RuH3 (R-3c), at 12 GPa | MACE-MPA-0 (machine-learned potential) | volume 5 Å³/atom
Nb3Ni3SnGeSi2 (Pm) | PBEsol | volume 15 Å³/atom
MgV2O6 (C2/m), -1.6% uniaxial strain along [100] | PET-MAD-S 1.6 (machine-learned potential) | volume 13 Å³/atom; vs experiment: unstrained MgV2O6 (C2/m): volume 11.28 Å³/atom (diffraction)
Li2NbBiO6 (R3), R3 order with 23% unlike pairs | MACE-MPA-0+D3(BJ) (machine-learned potential) | volume 12 Å³/atom
AlB7N8 (Cmm2) | GFN1-xTB (tight binding) | volume 10 Å³/atom
Zn8S7Se (Pm), +3% uniaxial strain along [010] | PBE | volume 21 Å³/atom
MgHgTe2 (R3m) | LDA | volume 33 Å³/atom
CSi5 (Imm2) | GFN1-xTB (tight binding) | volume 18 Å³/atom
NbP (I41md) | SevenNet-l3i5 (machine-learned potential) | volume 16 Å³/atom
InSbS4 (Cmmm), at 4 GPa | PBEsol | volume 22 Å³/atom
HfSTe (R3m) | PBE | volume 29 Å³/atom
Pb2ZrGeN4 (Cm), -3% biaxial strain in the (100) plane | PBEsol | volume 16 Å³/atom
W3MoSe4Te4 (Pmm2), -3% uniaxial strain along [001] | PBE+D3(BJ) | volume 22 Å³/atom
CsAg3O2 (P-3m1) | PET-OMat-S (machine-learned potential) | volume 28 Å³/atom
Sc2AlN3 (P-3m1), +1% uniaxial strain along [11-20] | r2SCAN | volume 10 Å³/atom
In2O3 (Pnma) | r2SCAN | volume 12 Å³/atom; vs experiment: In2O3 (R-3c): volume 12.61 Å³/atom (diffraction)
CsCl-type CoGa, -3.6% uniaxial strain along [110] | r2SCAN | volume 11 Å³/atom; vs experiment: unstrained CoGa (Pm-3m): volume 11.92 Å³/atom (diffraction)
rhombohedral LaGaO3 (R-3c) | revPBE | volume 12 Å³/atom; vs experiment: volume 11.91 Å³/atom (diffraction)
WReS6 (P4/mmm) | PET-MAD-S 1.6 (machine-learned potential) | volume 25 Å³/atom
InAlPAs (Pmm2), -2% uniaxial strain along [100] | PET-MAD-S 1.6 (machine-learned potential) | volume 24 Å³/atom
Cu7Zn (P2/m) | GFN1-xTB (tight binding) | volume 15 Å³/atom
YLiSi (P-62m) | PBEsol | volume 19 Å³/atom
Hg5Se2Te3 (R3m) | Stillinger-Weber (force field) | volume 31 Å³/atom
YTaO4 (Cmc21), at 10 GPa | PBEsol | volume 12 Å³/atom; vs experiment: YTaO4 (P2/c) at ambient pressure: volume 12.25 Å³/atom (diffraction)
Na (Im-3m) | LDA | volume 33 Å³/atom; vs experiment: volume 37.98 Å³/atom (78 K, diffraction)
SrMgS2 (R-3m) | MACE-MPA-0 (machine-learned potential) | volume 23 Å³/atom
MgZr2O5 (Cmcm) | rigid-ion Morse (force field) | volume 14 Å³/atom
Rb2Hf2O5 (P4/mmm) | MACE-MPA-0 (machine-learned potential) | volume 17 Å³/atom
La2NiZnSb4 (P-4m2) | PBE | volume 25 Å³/atom
TiMo (Cmmm), -0.5% biaxial strain in the (001) plane | AM05 | volume 15 Å³/atom
Ac2ZnSn (Fm-3m), +0.5% biaxial strain in the (001) plane | MACE-MPA-0 (machine-learned potential) | volume 33 Å³/atom
SrFe2PbO6 (P4/mmm) | MACE-MPA-0 (machine-learned potential) | volume 12 Å³/atom